Simulation summary

compound  space group  system  method  remark  result  observed
Pt₄ZnAu₃  Fmm2  -  PBEsol  -  B0 216 GPa  -
In₂BiSe  C2/m  -  BLYP  -  computed bandgap 0.00 eV  -
YZrZn₂  Fm-3m  -  PET-MAD-S 1.6 (machine-learned potential)  -  B0 75 GPa  -
Lu₂SiCl₂  C2/m  -  PBEsol+D3  -  average volume per atom 22.7 Å³ per atom  -
YPd5Sn  P4/mmm  Sc substituting for Y, 12.5% Sc  WC  -  N(E) within ~0.4 eV of EF 0.218 states/eV per atom  -
TiRu4Ge3  I4/mmm  -  PBEsol  -  average volume per atom 13.5 Å³ per atom  -
TiWO₃  C2/m  -  PBEsol+DMFT  -  largest paramagnetic-state d-shell local moment at long times 0.339 Bohr magnetons; largest instantaneous d-electron local moment 1.347 Bohr magnetons; quasiparticle mass enhancement 1.393  -
HfAuIn  P-6m2  (11-20) surface, 4.7 Å film  HSE06  -  computed bandgap 0.00 eV  -
WV₃SeTe₇  R3m  neutral antisite Se on the Te sublattice (Se_Te) (site 7 of 7), 36-atom cell  r2SCAN+rVV10  -  avg. 1NN radial relaxation around the defect (+ outward, − inward) -0.091 Å; maximum atomic displacement in the host lattice 0.092 Å  -
MgRuGa(110)  I4mm  13.5 Å film  PBEsol  -  E_surf 1.61 J/m2  -
Ca₂BiS  R-3m  P replacing S (P_S), 1 in 7  HSE06  -  substitution energy 1.10 eV  -
Sc2PBi  R-3m  (11-20) surface, 5.7 Å film  r2SCAN  -  mean nearest-neighbour distance 2.723 Å; film thickness measured between the outermost atomic centers 4.714 Å; minimum distance between any two atoms 2.607 Å  -
ZrTi₃N₄  I4/mmm  O replacing N (O_N) (next to 4 Ti and 2 Zr), 1 in 16  LDA  -  N(E) within ~0.4 eV of EF 0.442 states/eV per atom  -
chalcopyrite CdGeAs₂  I-42d  Ag replacing Ge (Ag_Ge), 1 in 8  r2SCAN  -  lattice parameter along the a axis 5.960 Å; c lattice constant 11.44 Å; mean dopant-site bond length (CN = 4) 2.525 Å; volumetric strain based on volume per atom 0.567 %  -
Sn₄GeSi₇  P1  -  HSE06  doubtful: the average over energy may be far from the value at the Fermi level itself, and can even change the other way  N(E) within ~0.4 eV of EF 0.028 states/eV per atom  -
L12 TiPt₃  -  -  HSE03  -  N(E) within ~0.4 eV of EF 0.436 states/eV per atom  -
beta-InSe  -  Ti replacing In (Ti_In), 1 in 16  LDA  doubtful: it includes the strain energy of another functional's geometry  substitution energy 0.40 eV  -
TiSn₃S₃Se₅  Pm  isolated sheet, 1 layer  HSEsol+SOC  -  computed min. direct gap 0.966 eV  -
Hf₄Pt₃Au  Pm  Pd replacing Au (Pd_Au), 1 in 4  PET-OMat-S (machine-learned potential)  -  substitution energy -0.42 eV  -
Ti₃SnC  P4/mbm  -  r2SCAN+SOC  -  computed bandgap 0.00 eV  -
Hf₄Ni₄Bi₃Sb  Fmm2  -  r2SCAN+D3(BJ)  doubtful: the cell and its end members may not have kept one structure  mixing enthalpy with respect to Pmma HfNiBi and Pmma HfNiSb -1.619 meV/atom  -
W₃MoC₄(11-20)  P-6m2  5.8 Å film  rev-vdW-DF2  -  electron work function 4.80 eV  -
Ti2Ag  I4/mmm  Al substituting for Ti, 1 in 18  PBEsol  -  N(E) within ~0.4 eV of EF 0.760 states/eV per atom  -
LaTi₂Rh₂(100)  I4/mmm  6.4 Å film  PBEsol  -  electron work function 3.74 eV  -
MgZn₃STe₃  Pm  -  PBEsol  -  lattice parameter along the a axis 7.279 Å; lattice parameter b 4.212 Å; c lattice constant 7.374 Å; mass density 4.935 g cm⁻³; mean nearest-neighbour distance 2.502 Å; conventional unit-cell parameter β 109.0 °  -
La₇Pt₂Te₂  Imm2  K replacing La (K_La) (3-fold site), 1 in 21  vdW-DF3-opt2  doubtful: it includes the strain energy of another functional's geometry  substitution energy 1.15 eV  -
orthorhombic AgCNS  -  -  HSE06  doubtful: the cell isn't fully relaxed  computed largest energy gap near the Fermi level 3.425 eV; computed HOMO-LUMO gap 3.425 eV  AgCNS (C2/c): band gap 3.4 eV (powder, nanostructure, diffuse reflectance)
Y₂Ge₅  Pmmn  -  r2SCAN  -  lattice parameter along the a axis 3.903 Å; lattice parameter b 3.999 Å; c lattice constant 18.85 Å; mass density 6.107 g cm⁻³; mean nearest-neighbour distance 2.669 Å; minimum distance between any two atoms 2.467 Å  -
Mg₂PbS₃(11-20)  P-3m1  5.7 Å film  HISS  -  computed min. direct gap 1.058 eV  -
In₂Te(010)  Cmcm  19.4 Å film  MS0  doubtful: it includes the strain energy of another functional's geometry  E_surf 0.32 J/m2  -
Al2AsSb  P3m1  neutral As vacancy (site 2 of 2), 32-atom cell, from the pure elements  HSE06  doubtful: it includes the strain energy of another functional's geometry  formation enthalpy 4.36 eV  -
Cd₃ZnSeTe₃  Pmm2  Sb replacing Cd (Sb_Cd) (next to 1 Se and 3 Te), 1 in 12  PET-OMat-S (machine-learned potential)  -  substitution energy 1.87 eV  -